Q: What does DFT (PBEsol) give for BaCN2 (#194) (window: 120 400)?
A: The strongest Raman line between 120 and 400 cm⁻¹ is 178 cm⁻¹, the scattering efficiency of the strongest Raman line between 120 and 400 cm⁻¹ is 1485.3 10⁻⁹ per cm and steradian, the scattering efficiency of all the Raman lines between 120 and 400 cm⁻¹, longitudinal ones aside is 1516.9 10⁻⁹ per cm and steradian, the share of the strongest Raman line between 120 and 400 cm⁻¹ in the spectrum's area is 91 % and the highest vibration at Γ, without the longitudinal shift is 2145 cm⁻¹.
In experiments on BaCN2 (tetragonal, I4/mcm), the highest zone-centre phonon is 1960 cm⁻¹ (powder, FT-IR).

Q: What does DFT (r2SCAN) give for CsYMo2O8 (P-3m1) (remark: with a line 89% as strong at 348 cm⁻¹)?
A: The strongest Raman line between 120 and 400 cm⁻¹ is 315 cm⁻¹.